{"formula": "monoclinic Sn4Ni3", "sg": "C2/m, No. 12", "xc": "N12", "E_f [eV atom⁻¹]": -0.40, "measured": "formation enthalpy -168 kJ/mol"}
{"formula": "tetragonal SnAlLiSe4", "sg": "I-4, No. 82", "xc": "WC", "computed E_g^dir [eV]": 1.710}
{"formula": "Mg2Sn2PAs3", "sg": "Cc", "xc": "PBEsol", "energy relative to the C2 ordering [meV per atom]": 32.98}
{"formula": "cubic BiSnCaBaO6", "sg": "F-43m, No. 216", "xc": "MACE-MPA-0 (machine-learned potential)", "lowest zone-center optical phonon frequency (negative if imaginary) [cm⁻¹]": -204.2}
{"formula": "orthorhombic Zr2Si", "sg": "Pnma, No. 62", "case": "(001) in-plane biaxial strain of -1.2%", "xc": "mBEEF", "average DOS within approximately ±0.4 eV of the Fermi level [states/eV per atom]": 0.957}
{"formula": "orthorhombic Zn4CdS2Se3", "sg": "Imm2, No. 44", "case": "(100) in-plane biaxial strain of -1%", "xc": "HSE06", "cell volume per atom [Å³ per atom]": 22.6}
{"formula": "tetragonal Ga2RuMnGd", "sg": "I-4m2, No. 119", "xc": "PBEsol", "cell volume per atom [Å³ per atom]": 17.1}
{"formula": "trigonal Sn2NiAgCu", "sg": "P3m1, No. 156", "xc": "MACE-MPA-0 (machine-learned potential)", "B_0 [GPa]": 83}
{"formula": "theta-CuAl2", "sg": "I4/mcm, No. 140", "xc": "HSE06", "computed band gap E_g [eV]": 0.00, "measured": "band gap 0 eV (CuAl2 type, a metal, no gap)"}
{"formula": "Mn4SnC2As", "sg": "P-6m2", "xc": "vdW-DF2", "remark": "not the ground state", "total magnetic moment per atom [μB per atom]": 1.00}
{"formula": "rhombohedral Ga2Ba3O6", "sg": "R-3c, No. 167", "xc": "SevenNet-0+D3(BJ) (machine-learned potential)", "shear modulus (VRH average) [GPa]": 21.22, "Young's modulus (Voigt–Reuss–Hill average) [GPa]": 56.33, "c11 [GPa]": 118.2, "c12 [GPa]": 63.61, "c13 [GPa]": 27.28, "c33 [GPa]": 61.53}
{"formula": "monoclinic ZnSr2Ba3O6", "sg": "C2, No. 5", "xc": "PBEsol", "computed E_g^dir [eV]": 2.689}
{"formula": "monoclinic SnPb3SSe3", "sg": "Cm, No. 8", "xc": "TM", "remark": "doubtful: it includes the strain energy of another functional's geometry", "E_f [eV atom⁻¹]": -0.54}
{"formula": "orthorhombic In3Sc4S", "sg": "Cmmm, No. 65", "xc": "PBEsol", "E_f [eV atom⁻¹]": -0.70}
{"formula": "monoclinic VMnSe3", "sg": "P2_1/m, No. 11", "xc": "HSE12s", "maximum site-projected spin moment [μB]": 4.232}
{"formula": "orthorhombic Sn2Ge3Se5", "sg": "Immm, No. 71", "xc": "vdW-DF2", "E_f [eV atom⁻¹]": -0.34}
{"formula": "wurtzite-derived Zn2PN3", "case": "(001) in-plane biaxial strain of +1%", "xc": "PET-OMAD-S (machine-learned potential)", "strain energy per atom [meV per atom]": 2.448, "mean in-plane normal stress in the tension-positive convention [GPa]": 3.709}
{"formula": "hexagonal HfPo", "sg": "P6_3/mmc, No. 194", "xc": "r²SCAN", "cell volume per atom [Å³ per atom]": 25.4, "measured": "volume 23.95 Å³/atom (diffraction)"}
{"formula": "orthorhombic PdNiGe2O8", "sg": "Imm2, No. 44", "xc": "r²SCAN", "cell volume per atom [Å³ per atom]": 9.5}
{"formula": "cubic CdMgGe", "sg": "F-43m, No. 216", "case": "under uniaxial strain of +0.75% in the [111] direction", "xc": "PET-OMAD-S (machine-learned potential)", "cell volume per atom [Å³ per atom]": 21.7}
{"formula": "cubic PdMnFe2", "sg": "Fm-3m, No. 225", "xc": "HSE06", "remark": "doubtful: the cells may be in different spin or electronic states, so their differences needn't come from the stated change; without LO-TO splitting", "ω_max(Γ) [cm⁻¹]": 226}
{"formula": "hexagonal CoFe3Zr2", "sg": "P6_3/mmc, No. 194", "case": "lattice parameters set to Nb2Fe3Co values", "xc": "PBEsol", "total magnetic moment per atom [μB per atom]": 0.21}
{"formula": "tetragonal Fe4LaCaGe4", "sg": "P4/mmm, No. 123", "xc": "PBEsol", "total magnetic moment per atom [μB per atom]": 0.19}
{"formula": "cubic InFeMn6O2", "sg": "Fm-3m, No. 225", "xc": "BLYP", "total magnetic moment per atom [μB per atom]": 2.22}